ordered Cs0.5K0.5BaSb in P-6m2 (2:2 superlattice) was studied in PBEsol, where its formation enthalpy equals -0.81 eV atom⁻¹. YNi2SiGe in Pma2 (2 + 2 superlattice) was studied in HSE06, where its average DOS within approximately ±0.4 eV of the Fermi level equals 0.358 states/eV per atom. Co4Ag2AlSn in P4/mmm (2:2 superlattice) was studied in r²SCAN (remark: doubtful: it relaxed to a cell whose proportions differ from the given one's by over 8%), where its magnetic moment per atom equals 0.72 μB per atom. Within r²SCAN, BaHgGe in P6_3/mmc is found to have a lattice constant a of 4.703 angstrom, a length of lattice vector c of 9.533 angstrom, a ρ_calc of 7.467 g/cc, an average nearest-neighbor distance of 3.015 angstrom and a Ba–neighbour distance averaged over the 12 closest atoms of 3.613 angstrom. Within r²SCAN, TiPdAu in Cmmm (1:1 superlattice) is found to have a formation enthalpy of -0.61 eV atom⁻¹. Within r²SCAN, ordered Sn0.5Ge0.5Se2 in P222_1 (2:2 superlattice) is found to have an atomic volume of 30.3 Å^3/atom. Mg2TiVIr2Zn2 in P-4m2 (1:1 superlattice) was studied in SG4, where its optical reflectivity at a wavelength of 589 nm equals 58.37 %, its refractive index at 589 nm equals 3.013, its extinction coefficient k at 589 nm equals 3.584, its refractive index at 193 nm equals 1.348 and its extinction coefficient k at 193 nm equals 2.022. Within r²SCAN, Pd3Pb in Pm-3m is found to have a formation enthalpy of -0.33 eV atom⁻¹. Experiment gives Pd3Pb (Pm-3m) a formation enthalpy of -118 kJ/mol, or -0.307 eV per atom (give or take 0.032, by direct synthesis calorimetry). Within HSE06, wurtzite MgO in P6_3mc is found to have a ρ_calc of 2.838 g/cc, an average nearest-neighbor distance of 1.971 angstrom, a lattice constant a of 3.285 angstrom, a length of lattice vector c of 5.047 angstrom and a Mg–neighbour distance averaged over the 4 closest atoms of 1.975 angstrom. As measured, MgO (magnesia, Fm-3m) has a density of 3.58 g/cm³. Within AM05, Sc2Rh4Ni2BC in P4/mmm (1:1 superlattice) (remark: doubtful: the average over energy may be far from the value at the Fermi level itself, and can even change the other way) is found to have an average DOS within approximately ±0.4 eV of the Fermi level of 0.496 states/eV per atom. SrCaNb2O6 in P4/mmm (2 + 2 superlattice) was studied in r²SCAN, where its ρ_calc equals 5.243 g/cc, its average nearest-neighbor distance equals 2.169 angstrom, its lattice constant a equals 4.018 angstrom, its length of lattice vector c equals 16.07 angstrom, its Sr–neighbour distance averaged over the 12 closest atoms equals 2.854 angstrom and its Ca–neighbour distance averaged over the 12 closest atoms equals 2.828 angstrom. ordered Cd0.5Hg0.5Se0.5S0.5 in R-3m (2:2 superlattice) was studied in PBEsol, where its average DOS within approximately ±0.4 eV of the Fermi level equals 0.378 states/eV per atom. Pb3SeSI2 in Cm (1:1 superlattice) was studied in r²SCAN, where its atomic volume equals 36.6 Å^3/atom. Within r²SCAN, UAuSn in P63/mmc is found to have a formation enthalpy of -0.35 eV atom⁻¹. NbCo2Ga in Fm-3m was studied in MS1, where its computed E_gap equals 0.00 eV. ordered NaSr0.5Ca0.5Sb in P-4m2 (1:1 superlattice) was studied in LDA (remark: doubtful), where its mh* (harmonic average over directions) equals 3.665 m₀. Within PBEsol, ordered RbZnAs0.5P0.5 in P-3m1 (2:2 superlattice) is found to have a compression modulus of 37 GPa. ordered Sc0.5In0.5N in P-42_1m (2:2 superlattice) was studied in PET-OMat-S (machine-learned potential), where its Hill-averaged shear modulus GH equals 35.34 GPa, its modulus of elasticity (Hill average) equals 96.12 GPa, its νH equals 0.360, its longitudinal wave speed cL in a polycrystal equals 5.760 km s⁻¹, its transverse sound velocity vt of the polycrystalline aggregate equals 2.693 km s⁻¹ and its Debye temperature (elastic) equals 358.2 K. Cs2Pb2AsP in R3m (2 + 2 superlattice) was studied in LAK, where its CBM effective mass equals 0.58 m₀. MgPt2Si2 in Cmcm was studied in HSE06, where its computed E_gap equals 0.00 eV. ordered AlSb0.5As0.5 in P-6m2 (1:1 superlattice) was studied in r2SCAN+D3(BJ) (remark: doubtful: it includes the strain energy of another functional's geometry), where its formation enthalpy equals -0.11 eV atom⁻¹. Within HSE06, MgPb2SnSe4 in C2/m is found to have a computed E_gap of 0.74 eV. CsBaSb in P4/nmm was studied in PET-OMAD-S (machine-learned potential), where its compression modulus equals 13 GPa. Within MACE-MPA-0 (machine-learned potential), CuAgAl2O4 in R-3m (1:1 superlattice) is found to have a Hill-averaged shear modulus GH of 71.93 GPa, a modulus of elasticity (Hill average) of 188.2 GPa, a c11 of 278.8 GPa, a c12 of 87.65 GPa, a c13 of 77.00 GPa and a c33 of 459.2 GPa.